Simulation summary

formula & symmetry & system & lab value & theory & remark & K$_0$ [GPa] \\
\hline
rhombohedral ZrHfO$_4$ & No. 166 & - & - & MACE-MPA-0 (machine-learned potential) & - & 239 \\
rhombohedral Zn$_5$S$_4$Te & No. 160 & - & - & Stillinger-Weber (force field) & - & 106 \\
monoclinic YScGa$_2$N$_4$ & No. 10 & - & - & PET-OMat-S (machine-learned potential) & - & 176 \\
Zr2SeTe3 & P3m1 & - & - & PBE+D3(BJ) & - & 35 \\
orthorhombic FeCoNi$_2$ & No. 47 & - & - & SevenNet-0 (machine-learned potential) & not the ground state & 142 \\
BaSi2 & P6/mmm & - & BaSi2 (Pnma): bulk modulus = 27.94 GPa (powder, high-pressure X-ray diffraction) & GGA-PBEsol & - & 56 \\
monoclinic Zr$_2$TiSnTe$_8$ & No. 10 & - & - & MACE-MPA-0 (machine-learned potential) & - & 11 \\
orthorhombic InAl$_2$P$_2$As & No. 44 & - & - & PET-MAD-S 1.6 (machine-learned potential) & - & 71 \\
trigonal Sn$_2$Si$_4$C$_3$Ge$_3$ & No. 156 & - & - & PET-OMAD-S (machine-learned potential) & - & 102 \\
tetragonal NbP & No. 109 & - & bulk modulus = 207 GPa (synchrotron XRD in a diamond anvil cell) & LDA & - & 210 \\
Pb4Se3S & Pm-3m & - & - & GGA-PBE & - & 48 \\
trigonal InBSb$_2$ & No. 156 & - & - & PET-MAD-S 1.6 (machine-learned potential) & - & 54 \\
1T-PtSe2 & P-3m1 & - & - & rev-vdW-DF2 & - & 60 \\
orthorhombic InGaAlAs$_3$ & No. 44 & - & - & PET-OMAD-S (machine-learned potential) & - & 61 \\
hexagonal HfTe$_2$ & No. 186 & - & - & r²SCAN+rVV10 & - & 26 \\
orthorhombic Li$_3$SbO$_4$ & No. 31 & - & - & PET-OMAD-S (machine-learned potential) & - & 60 \\
B20 NiSi & No. 198 & - & bulk modulus = 161 GPa (powder, diamond anvil cell XRD at room temperature) & PET-MAD-S 1.6 (machine-learned potential) & - & 164 \\
Cs4InVP4 & I222 & - & - & GGA-PBE & - & 17 \\
ZrPd5 & F-43m & - & - & PET-OMat-S (machine-learned potential) & - & 159 \\
Sr3Zr2SnO9 & P4/mmm & - & - & rigid-ion Morse (force field) & - & 173 \\
monoclinic In$_4$GaAlSb$_6$ & No. 8 & - & - & PET-OMat-S+D3(BJ) (machine-learned potential) & - & 45 \\
BaCaH4 & Pmn21 & - & - & PET-OMat-S (machine-learned potential) & - & 32 \\
monoclinic Ce$_3$TiO$_8$ & No. 12 & - & - & MACE-MPA-0+D3(BJ) (machine-learned potential) & - & 204 \\
monoclinic FePtNi$_2$ & No. 10 & - & - & EAM (force field) & - & 190 \\
orthorhombic In$_5$GaN$_6$ & No. 25 & - & - & MACE-MPA-0 (machine-learned potential) & - & 119 \\
ZnSiS3 & R3c & - & - & PET-OMat-S (machine-learned potential) & - & 83 \\
trigonal SiSn & No. 156 & - & - & GFN1-xTB (tight binding) & - & 61 \\
tetragonal AgNa$_2$N & No. 123 & - & - & GGA-PBEsol & - & 37 \\
trigonal Ca$_2$Cl$_3$Br & No. 156 & - & - & PBE+D3(BJ) & - & 17 \\
cubic perovskite SrZrO$_3$ & - & - & SrZrO3 (Pnma): bulk modulus = 157 GPa (powder, quoted from McKnight et al. and Knight and Bull) & GGA-PBE & - & 153 \\
Sn2Si4CGe5 & P1 & - & - & PET-OMAD-S (machine-learned potential) & - & 73 \\
cubic LaS & No. 225 & keeping the LuS lattice & unstrained LaS (fcc, Fm-3m): bulk modulus = 83 GPa & GGA-PBE & - & 226 \\